Calculated properties

Calculations on BaCa2Sb2 (#164) (on the lattice of BaCa2Bi2) with DFT (LDA) yield a Voigt–Reuss–Hill shear modulus of 17.50 GPa, a Young's modulus (Voigt–Reuss–Hill average) of 43.73 GPa, an elastic stiffness constant C11 of 53.11 GPa, an elastic stiffness constant C12 of 22.12 GPa and an elastic stiffness constant C13 of 19.28 GPa.
With DFT (r2SCAN), we obtain for TiVGe2 (#166) a calculated density of 6.177 g/cm3, an average nearest-neighbor distance ⟨dNN⟩ of 2.523 angstrom, a unit-cell edge length a of 3.577 angstrom, a lattice parameter c of 17.76 angstrom and a mean Ge-site bond distance (CN = 6) of 2.541 angstrom.
With vdW-DF2, we obtain for a sheet of As4S3Se3 a VBM depth below vacuum of 6.03 eV.
Calculations on cubic perovskite BaZrO3 (+2% uniaxial strain along [111]) with rigid-ion Morse (force field) yield an atomic volume of 14.9 A^3/atom. In the lab, unstrained BaZrO3 (Pm-3m) shows a volume of 14.73 Å³/atom (diffraction).
Calculations on ordered Ge0.5Si0.5O2 (#82) with optB88-vdW yield a calculated E_gap of 4.29 eV.
Calculations on CoAgZn2 (#123) (+1% biaxial strain in the (001) plane) with DFT-PBE yield an atomic volume of 14.0 A^3/atom.
With DFT-PBE, we obtain for Fe3MnB2 (#42) (remark: doubtful: it includes the strain energy of another functional's geometry) a heat of formation of -0.26 eV per atom.
Calculations on AlB2N3 (#36) (+0.8% biaxial strain in the (010) plane) with MACE-MPA-0 (machine-learned potential) yield a strain energy of 1.649 meV atom⁻¹ and a mean in-plane stress σ∥ (positive = tensile) of 4.448 GPa.
With DFT (LDA), we obtain for ordered Sc0.75Al0.25N (#65) (+1% uniaxial strain along [001]) a strain energy of 1.265 meV atom⁻¹ and a uniaxial stress (tension positive) of 4.111 GPa.
With DFT (r2SCAN), we obtain for InGaNSb (#26) (-2% uniaxial strain along [001]) an atomic volume of 21.1 A^3/atom.
Calculations on SrCr2SiO6 (#9) with PBE+U yield a largest atomic spin magnetic moment of 2.980 μ_B.
Calculations on In2Au2O3S3 (#5) with RPBE yield a calculated E_gap of 0.49 eV.
With PET-MAD-S 1.6 (machine-learned potential), we obtain for ordered CoGa0.5Al0.5 (#123) (+2% biaxial strain in the (110) plane) a strain energy of 10.05 meV atom⁻¹ and a mean in-plane stress σ∥ (positive = tensile) of 6.792 GPa.
With DFT-PBE, we obtain for LaYGa2O6 (#123) (remark: doubtful: it includes the strain energy of another functional's geometry) a heat of formation of -2.45 eV per atom.
With HSE06@PBE, we obtain for γ-GaSe (-1.2% biaxial strain in the (0001) plane) a calculated E_gap of 1.96 eV. When unstrained GaSe (R3m) is measured, the band gap is 2.01 eV (295 K, photoluminescence peak).
Calculations on H4ScNF4 (I4/mcm) (at 6 GPa) with PBE+D3(BJ) yield a calculated direct band gap of 6.193 eV.